{"compound": "Co-Cu-Ga compound Co4CuGa5", "space_group": "P4/mmm", "method": "r2SCAN", "heat of formation [eV/atom]": -0.2}
{"compound": "TiSn4S7Se3", "space_group": "P3m1", "method": "HSE06+D3(BJ)", "remark": "doubtful: it includes the strain energy of another functional's geometry", "heat of formation [eV/atom]": -0.7}
{"compound": "Sc-Rh compound ScRh3", "space_group": "Pm-3m", "method": "PET-OMAD-S (machine-learned potential)", "heat of formation [eV/atom]": -0.6, "measured": "formation enthalpy -207 kJ/mol, or -0.536 eV per atom (give or take 0.015, by direct synthesis calorimetry)"}
{"compound": "La-Y-Mg-Cd compound LaYMg4Cd2", "space_group": "P4/mmm", "method": "HSE06", "heat of formation [eV/atom]": -0.2}
{"compound": "ordered ZnTe0.75S0.25", "space_group": "P-43m", "method": "optB88-vdW", "heat of formation [eV/atom]": -0.6}
{"compound": "ordered PbSnTe1.5Se0.5", "space_group": "Cm", "method": "SOGGA11", "remark": "doubtful: it includes the strain energy of another functional's geometry", "heat of formation [eV/atom]": -0.4}
{"compound": "Hf3N2 (hafnium nitride)", "space_group": "R-3c", "method": "MS-PBEl", "remark": "doubtful: it includes the strain energy of another functional's geometry", "heat of formation [eV/atom]": -1.4}
{"compound": "Pt2NiIn4", "space_group": "R-3m", "method": "LDA", "remark": "doubtful: it includes the strain energy of another functional's geometry", "heat of formation [eV/atom]": -0.2}
{"compound": "In2AlAs3 (indium aluminum arsenide)", "space_group": "Imm2", "method": "PET-OMat-S (machine-learned potential)", "heat of formation [eV/atom]": -0.3}
{"compound": "HfZrSe3", "space_group": "R-3", "method": "r2SCAN", "heat of formation [eV/atom]": -1.5}
{"compound": "MgCuAs (magnesium copper arsenide)", "space_group": "P6_3mc", "method": "PET-OMAD-S (machine-learned potential)", "heat of formation [eV/atom]": -0.3}
{"compound": "SnGeSi5C", "space_group": "I-4", "method": "PBEsol", "heat of formation [eV/atom]": 0.1}
{"compound": "ordered In2Al0.5Ga2.5As4Bi", "space_group": "C2", "method": "PBEsol", "heat of formation [eV/atom]": -0.2}
{"compound": "Y2STeSe", "space_group": "Cm", "method": "r2SCAN+D3(BJ)", "heat of formation [eV/atom]": -2.0}
{"compound": "HfTiNiSi3 (hafnium titanium nickel silicide)", "space_group": "Amm2", "method": "PBEsol", "heat of formation [eV/atom]": -0.6}
{"compound": "CsTlTe (cesium thallium telluride)", "space_group": "P3m1", "method": "PET-MAD-S 1.6 (machine-learned potential)", "heat of formation [eV/atom]": -0.8}
{"compound": "TiMo2Si5Ge", "space_group": "C2", "method": "r2SCAN-L", "remark": "doubtful: it includes the strain energy of another functional's geometry", "heat of formation [eV/atom]": -0.3}
{"compound": "Y-Rh compound Y3Rh", "space_group": "Pnma", "method": "PET-OMAD-S (machine-learned potential)", "heat of formation [eV/atom]": -0.5}
{"compound": "Y3Sc3In2N8 (yttrium scandium indium nitride)", "space_group": "P2/m", "method": "PBEsol", "heat of formation [eV/atom]": -1.4}
{"compound": "Ba3La4O9", "space_group": "R3", "method": "WC", "remark": "doubtful: it includes the strain energy of another functional's geometry", "heat of formation [eV/atom]": -3.2}
{"compound": "SrPb2Sn3Se9 (strontium lead tin selenide)", "space_group": "C2", "method": "PBEsol", "heat of formation [eV/atom]": -0.5}
{"compound": "CaZnSiGeN4", "space_group": "I-4", "method": "RPA@r2SCAN", "remark": "doubtful: it includes the strain energy of another functional's geometry", "heat of formation [eV/atom]": -0.7}
{"compound": "Na2TaVSe4 (sodium tantalum vanadium selenide)", "space_group": "P-6m2", "method": "MACE-MPA-0 (machine-learned potential)", "heat of formation [eV/atom]": -0.9}
{"compound": "Ti-Ru compound Ti5Ru7", "space_group": "P-3m1", "method": "MS0", "remark": "doubtful: it includes the strain energy of another functional's geometry", "heat of formation [eV/atom]": -0.3}